Calculated properties

LuInTa2O8 (space group No. 3)
functional: GGA-PBEsol
conduction-band effective mass: 1.98 m_e

Mn2CuAuIn8 (space group P422), +1% uniaxial strain along [110]
functional: GGA-PBE
⟨ε⊥⟩: -0.282 %

PbZn4SeTe4 (space group No. 160)
functional: GGA-PBEsol
enthalpy of formation: -0.35 eV/atom

MnCr2O4 (space group Fd-3m)
functional: rigid-ion Morse (force field)
remark: not the ground state
mean atomic volume: 11.0 Å³ per atom
experiment: volume 10.72 Å³/atom (diffraction)

Hg6S2Se3Te (space group No. 156)
functional: MACE-MPA-0 (machine-learned potential)
lowest zone-center optical phonon frequency (negative if imaginary): 15.34 1/cm

ScCl3 (space group R-3), +4.5% biaxial strain in the (0001) plane
functional: r²SCAN+rVV10
mean atomic volume: 27.5 Å³ per atom
experiment: unstrained ScCl3 (R-3): volume 26.11 Å³/atom (293 K, diffraction)

wurtzite AlSb (space group No. 186)
functional: HSE06
calculated Eg (direct): 1.568 eV
experiment: AlSb (zincblende, F-43m): smallest direct gap 2.4 eV

VMoN2 (space group R-3m)
functional: GGA-PBE
remark: doubtful
mean atomic volume: 9.4 Å³ per atom